DFT results

SevenNet-l3i5 (machine-learned potential) run on O6PbSc2Sn [No. 123] finished: formation energy from the elements = -1.24 eV/atom
SevenNet-0 (machine-learned potential) run on platinum diantimonide (PtSb2) [No. 164] (remark: doubtful: it relaxed to a cell whose proportions differ from the given one's by over 8%) finished: formation energy from the elements = -0.41 eV/atom; vs experiment: PtSb2 (Pa-3): formation enthalpy -159.6 kJ/mol (powder, high-temperature direct synthesis calorimetry)
r2SCAN run on RuCo [Pm] (remark: doubtful: it includes the strain energy of another functional's geometry) finished: formation energy from the elements = 0.23 eV/atom
r2SCAN run on CaO5Sn2 [No. 63] finished: formation energy from the elements = -2.19 eV/atom